DFT results

With LDA, we obtain for B11 TiCu(110) (8.8 Å thin film) a work function of 4.5 eV.
With PBE0@PBE, we obtain for an atomically thin sheet of WMoS₄ (No. 12) (2-layer) a theoretical smallest direct gap of 2.853 eV. When bulk WMoS4 (alloy, P63/mmc) is measured, the smallest direct gap is 1.85 eV (photoluminescence).
With PBE, we obtain for a neutral O-site vacancy (6-fold site) in orthorhombic KNbO₃ (supercell size: 30 atoms) (remark: doubtful: the result may have an error that comes from the set-up or the analysis) a mean outward shift of the defect site's first shell of neighbours of 0.339 Å.
With PET-MAD-S 1.6 (machine-learned potential), we obtain for ScInN₂(110) (No. 123) (9.1 Å thin film) a surface energy of 1.1 J/m².
Calculations on Pt₃Pd₂(001) (No. 12) (4.4 Å thin film) with WC yield a density of states within about 0.2 eV of the Fermi level of 1.982 states/eV per atom.
Calculations on an atomically thin sheet of In₃GaSe₃S (No. 8) (1-layer) with PBE+D3(BJ) yield a mean distance to the nearest neighbour of 2.545 Å, a height between the outermost atoms of 5.305 Å, a lattice constant a of 3.911 Å and a lattice constant b of 6.784 Å.
With r2SCAN+rVV10+SOC, we obtain for a neutral Ge-on-Ti antisite in TiVGe2Si2 (F222) (36-atom cell, from the pure elements) (remark: doubtful: it includes the strain energy of another functional's geometry) a defect formation energy of 5.3 eV.
With PBE, we obtain for a neutral Pd-on-Se antisite in PdSe (P-3m1) (36-atom cell) a density of states within about 0.4 eV of the Fermi level of 0.571 states/eV per atom.
With PBEsol, we obtain for VO₂(010) (No. 62) (3.8 Å thin film) a work function of 4.9 eV. In experiments on VO2 (P21/c), the work function is 4.81 eV.
With PBEsol, we obtain for Si₂CGe(11-20) (No. 156) (5.2 Å thin film) a work function of 5.0 eV.
Calculations on Bi₃SbSeTe₅ (No. 6) with PBE+D3(BJ) (remark: without LO-TO splitting) yield a top optical phonon of 157 cm⁻¹.
With PBEsol, we obtain for Ge₂HfN₄ (No. 9) a lattice constant a of 6.431 Å, a lattice constant b of 9.906 Å and a lattice constant c of 5.849 Å.